First-principles data

With DFT (r2SCAN), we obtain for tetragonal Ni6SiGe (P4/mmm, no. 123) (ε_[100] = +1%, uniaxial) a lattice constant c of 6.981 angstrom, a density of 8.738 g/cm3, a nearest-neighbor distance averaged over all atoms of 2.446 angstrom, a shortest Si–neighbor distance in the first coordination shell of 2.433 angstrom, a distance from Si to its farthest first-shell neighbor of 2.483 angstrom and a mean transverse normal strain of -0.324 %. Calculations on orthorhombic Li7Cu (Pmmm, no. 47) with PET-OMat-S (machine-learned potential) (remark: doubtful: it relaxed to a cell whose proportions differ from the given one's by over 8%; without LO-TO splitting) yield a highest optical phonon frequency at Γ of 381 cm-1. With r²SCAN+D3(BJ), we obtain for rhombohedral COSe (R3m, no. 160) ((10-10) in-plane biaxial strain of +4.5%) a calculated smallest direct gap of 4.534 eV. Calculations on rhombohedral Zn3Al2S5Se (R3, no. 146) ((0001) in-plane biaxial strain of +3%) with DFT-PBEsol yield a directionally averaged hole effective mass (harmonic mean) of 1.288 m₀, a median ħω of optical transitions of 5.942 eV, an elastic strain energy of 10.12 meV per atom and a half-trace of the in-plane stress tensor (compression negative) of 2.692 GPa. Calculations on MgZn3Se4 (P-4m2) with DFT (r2SCAN) yield an elastic constant C13 of 50.13 GPa, an elastic constant C33 of 84.43 GPa, an elastic constant C44 of 34.52 GPa, a Poisson's ratio (Voigt–Reuss–Hill average) of 0.314, a polycrystalline longitudinal sound velocity of 4.497 km/s and a polycrystalline transverse sound velocity of 2.344 km/s. Calculations on monoclinic FeWS2Se2 (C2/m, no. 12) with rVV10 yield an atomic volume of 19.6 Å³ per atom. Calculations on monoclinic Zn2HgN6F6 (C2/m, no. 12) with r²SCAN+rVV10 (remark: doubtful: two programs disagree under rVV10) yield a lattice constant c of 7.728 angstrom. With DFT (r2SCAN), we obtain for cubic Cs2RbCuF6 (Fm-3m, no. 225) an atomic volume of 19.0 Å³ per atom. Calculations on orthorhombic Na2CdBr4 (Cmmm, no. 65) (-2.25% strain along [001], no Poisson relaxation) with DFT (r2SCAN) yield an E_onset (α = 10 μm⁻¹) of 4.757 eV, a reflectivity at 589 nm of 9.116 %, a 589 nm refractive index of 1.865, an optical extinction coefficient at a wavelength of 589 nm of 0.000, a 193 nm refractive index of 2.315 and an optical extinction coefficient at a wavelength of 193 nm of 0.398. With DFT (LDA), we obtain for tetragonal PtNi6Cu (P4/mmm, no. 123) (remark: doubtful: it includes the strain energy of another functional's geometry) a heat of formation of 0.00 eV atom⁻¹. Calculations on Cu2ZnSnS4 (Pmn21) (at 12 GPa) with hybrid DFT (HSE06) yield an E_onset (α = 10 μm⁻¹) of 3.444 eV, a reflectivity at 589 nm of 21.60 %, a 589 nm refractive index of 2.730, an optical extinction coefficient at a wavelength of 589 nm of 0.131, a 193 nm refractive index of 2.662 and an optical extinction coefficient at a wavelength of 193 nm of 1.382. As measured, Cu2ZnSnS4 (I-4) at ambient pressure has a refractive index of 2.817 (at 590.4 nm, 300 K, spectroscopic ellipsometry). With PET-MAD-S 1.6 (machine-learned potential), we obtain for tetragonal BeZnGe2As4 (I-42m, no. 121) (remark: without LO-TO splitting) a highest optical phonon frequency at Γ of 517 cm-1. Calculations on rhombohedral Na4ZnP2 (R-3m, no. 166) with PET-MAD-S 1.6+D3(BJ) (machine-learned potential) yield an elastic constant C44 of 5.34 GPa and a Poisson's ratio (Voigt–Reuss–Hill average) of 0.298. With TM, we obtain for L12 Ni3Sn (Pm-3m) an atomic volume of 12.4 Å³ per atom. In experiments on Ni3Sn (Pm-3m), the volume is 13.03 Å³/atom (diffraction). With DFT-PBEsol, we obtain for Sc2Ni6B (Fm-3m) (+1.6% uniaxial strain along [110]) an average DOS within approximately ±0.2 eV of the Fermi level of 0.637 states/eV per atom, an elastic strain energy of -0.673 meV per atom and a uniaxial stress σ (positive in tension) of 0.068 GPa. Calculations on MgBeMn2Te4 (Cm) (+4.5% uniaxial strain along [010]) with r²SCAN50 yield a magnetic moment per atom of 0.00 μB per atom.